Within MACE-MPA-0 (machine-learned potential), LaSnC in P4/nmm is found to have a volume per atom of 24.0 A^3/atom.
rhombohedral BeRb4P2 in R-3m, #166 was studied in DFT-PBEsol, where its volume per atom equals 34.9 A^3/atom.
Within vdW-DF-C09, CdZn2Se3 in Imm2 (at 1 GPa) is found to have a volume per atom of 24.3 A^3/atom.
In experiments on ZrCs2Cl6 (Fm-3m), the volume is 31.50 Å³/atom (diffraction). trigonal ZrCs2Cl6 in P-3m1, #164 was studied in r2SCAN+rVV10, where its volume per atom equals 29.9 A^3/atom.
Within BEEF-vdW, monoclinic Zn3HgSe2Te2 in Pm, #6 is found to have a volume per atom of 29.0 A^3/atom.
tetragonal NaHS in I4/m, #87 (-1.2% equibiaxial strain in (001)) was studied in PBEsol+D3, where its volume per atom equals 15.6 A^3/atom.
Within DFT-r2SCAN, rhombohedral LiBrF6 in R-3m, #166 (remark: doubtful: two programs disagree under PBEsol) is found to have a volume per atom of 16.0 A^3/atom.
tetragonal WV3 in P4/mmm, #123 was studied in DFT-PBEsol, where its volume per atom equals 13.6 A^3/atom.
Measurements on unstrained AlSb (F-43m) find a volume of 28.86 Å³/atom (diffraction). zinc-blende AlSb (+1% axial strain in the [110] direction) was studied in PBEsol+D3(BJ), where its volume per atom equals 28.9 A^3/atom.
Within DFT-r2SCAN, Nb3VAu4Al4 in C2/m is found to have a volume per atom of 16.5 A^3/atom.
orthorhombic Cd2PbS3 in Imm2, #44 (+4.5% axial strain in the [001] direction) was studied in DFT-PBEsol, where its volume per atom equals 27.8 A^3/atom.
chalcopyrite AlCuTe2 (-0.8% equibiaxial strain in (001)) was studied in DFT-r2SCAN, where its volume per atom equals 27.2 A^3/atom.
Within BEEF-vdW, tetragonal ZrY2O3 in I4/mmm, #139 is found to have a volume per atom of 13.7 A^3/atom.
YZrSn4 in F-43m was studied in DFT-PBEsol, where its volume per atom equals 25.2 A^3/atom.
Within r2SCAN+D3(BJ), rhombohedral RuLi2Cl6 in R-3, #148 is found to have a volume per atom of 20.6 A^3/atom.
Within N12, hexagonal ZnNiBa in P63/mmc, #194 is found to have a volume per atom of 24.1 A^3/atom.
Within DFT-HSE06, hexagonal PdPt in P63/mmc, #194 is found to have a volume per atom of 15.0 A^3/atom.
In experiments on ZrSrO3 (Pnma), the volume is 13.79 Å³/atom (diffraction). Within DFT-PBEsol, rhombohedral ZrSrO3 in R3c, #161 is found to have a volume per atom of 13.7 A^3/atom.
Within DFT-HSE06, Zn5Hg2S6Se in Imm2 is found to have a volume per atom of 22.0 A^3/atom.
Within DFT-r2SCAN, orthorhombic Ga3InP4 in Pmm2, #25 is found to have a volume per atom of 21.5 A^3/atom.
In experiments on unstrained TaPt2 (Cmcm), the volume is 15.90 Å³/atom (diffraction). Within AM05, TaPt2 in Cmcm (+1.5% uniaxial strain along [100]) is found to have a volume per atom of 15.8 A^3/atom.
W4Rh in I4/m was studied in MS0, where its volume per atom equals 15.4 A^3/atom.
La2Zn2GeSn in P-6m2 was studied in WC, where its volume per atom equals 24.0 A^3/atom.
SiGe7 in P-4m2 (at 4 GPa) was studied in DFT (LDA), where its volume per atom equals 20.8 A^3/atom.
Experiment gives unstrained In2Si2O7 (C2/m) a volume of 11.89 Å³/atom (300 K, diffraction). Within r2SCAN+D3(BJ), monoclinic In2Si2O7 in C2/m, #12 (+2% axial strain in the [001] direction) is found to have a volume per atom of 12.0 A^3/atom.
Within SG4, rhombohedral Hg2SeTe in R3m, #160 (+4.5% equibiaxial strain in (11-20)) is found to have a volume per atom of 33.3 A^3/atom.
Measurements on BiAgSr (P63/mmc) find a volume of 29.10 Å³/atom (diffraction). Within DFT-r2SCAN, hexagonal BiAgSr in P63mc, #186 is found to have a volume per atom of 30.2 A^3/atom.
trigonal Ga2In4P3As3 in P3m1, #156 (under an applied pressure of 2 GPa) was studied in DFT-r2SCAN, where its volume per atom equals 24.5 A^3/atom.
Within DFT-HSE06, MgWS4 in P2/c (-4.5% biaxial strain in the (100) plane) is found to have a volume per atom of 19.5 A^3/atom.
Within DFT-HSE06, orthorhombic CuIrZr in Cmcm, #63 (under an applied pressure of 15 GPa) is found to have a volume per atom of 15.2 A^3/atom.
Within DFT (LDA), orthorhombic Ga2InSb2As in Imm2, #44 is found to have a volume per atom of 27.5 A^3/atom.
trigonal B3PAsSb in P3m1, #156 (+1.6% axial strain in the [0001] direction) was studied in MACE-MPA-0 (machine-learned potential), where its volume per atom equals 14.8 A^3/atom.